Simulation summary

formula  space group  case  theory  largest spin moment on one atom [μB]  observed
RbFeSe2  C2/c, #15  -  HSE  3.537  ordered moment = 2.66 μB (powder, for Fe, neutron diffraction)
MoSbF6  R-3  -  GGA-PBEsol  2.454  -
Pu4SeS3  Pm-3m, #221  (001)-plane biaxial strain: +2.4%, cell clamped out of plane  HSEsol  5.165  -
RbCr5S8  C2/m, #12  +1.5% equibiaxial strain in (001)  PBEsol+U  3.302  -
Cs2FeF6  P-3m1, #164  opposite spins on successive (10-11) layers  r²SCAN  3.413  -
Co2PdCu2  C2/m  spins parallel  AM05  1.625  -
ScVTa2O8  P2, #3  -3% equibiaxial strain in (001)  SCAN+rVV10  1.814  -
BaCr2O5  Pmmn, #59  +4.5% [001] uniaxial strain, lateral dimensions fixed  AK13  2.013  -